Simulation summary

[revPBE] nisbite (NiSb2): density of states N(E) averaged over approximately EF ± 0.4 eV = 0.449 states/eV per atom
[DFT-PBEsol] tausonite (TiSrO3), neutral Ti vacancy, 35-atom cell: theoretical width of the largest electronic gap close to EF = 2.351 eV, theoretical highest occupied to lowest unoccupied eigenvalue gap = 0.000 eV [measured: undoped TiSrO3 (Pm-3m): band gap 3.31 eV (powder, diffuse reflectance)]
[DFT-r2SCAN] tetragonal Hg3SeTe2 [I-4m2]: a-axis lattice constant = 4.576 Å, lattice constant c = 19.23 Å, calculated density = 7.718 g/cm^3, mean distance to the closest neighbouring atom = 2.775 Å, smallest interatomic separation = 2.719 Å
[PBE0@PBE] orthorhombic Zn3SO2(110) [Cmc21], 15.5 Å film: E_vac − E_VBM = 7.92 eV
[DFT-HSE06] BiSbTe3, neutral Sb vacancy in a sheet, 20-atom cell (remark: doubtful: the cell, or its vacuum, may be too small for this result): work function = 5.39 eV
[DFT (LDA)] triclinic Al2GaInSc8N12 [P-1]: theoretical energy gap = 0.64 eV
[DFT-PBEsol] o-HfO2(100) [Pca21], 5.2 Å film: mean distance to the closest neighbouring atom = 1.994 Å, height difference between the highest and lowest nuclei in the film = 4.486 Å, smallest interatomic separation = 1.988 Å
[DFT-r2SCAN] tetragonal Hf3Ge2(100) [P4/mbm], 3.5 Å film (remark: doubtful: it includes the strain energy of another functional's geometry): surface energy per unit area = 2.34 J/m²
[BLYP] monoclinic Ga3As2Sb(010) [Cc], 7.1 Å film: electron affinity = 3.46 eV
[DFT-PBE] monoclinic PtIrGeSi [P21/m]: smallest interatomic separation = 2.392 Å
[vdW-DF-cx] GaTi2C MAX phase [P63/mmc]: density of states N(E) averaged over approximately EF ± 0.4 eV = 0.374 states/eV per atom
[HSE06@PBE] InGaSSe [R3m], sheet, 1 layer: theoretical energy gap = 2.67 eV
[DFT-HSE06] BiF3 [Pnma], (001) surface, 7.6 Å film: E_vac − E_VBM = 8.73 eV
[MACE-MPA-0 (machine-learned potential)] Pt3Au [Pm-3m], (111) surface, 4.6 Å film: surface energy per unit area = 1.27 J/m²
[DFT-PBE] tetragonal Al2AgNiRu(110) [I4mm], 8.4 Å film (remark: doubtful: it includes the strain energy of another functional's geometry): surface energy per unit area = 1.63 J/m²
[RPBE] monoclinic ZrHfCo4Si4 [C2/m]: density of states N(E) averaged over approximately EF ± 0.2 eV = 0.509 states/eV per atom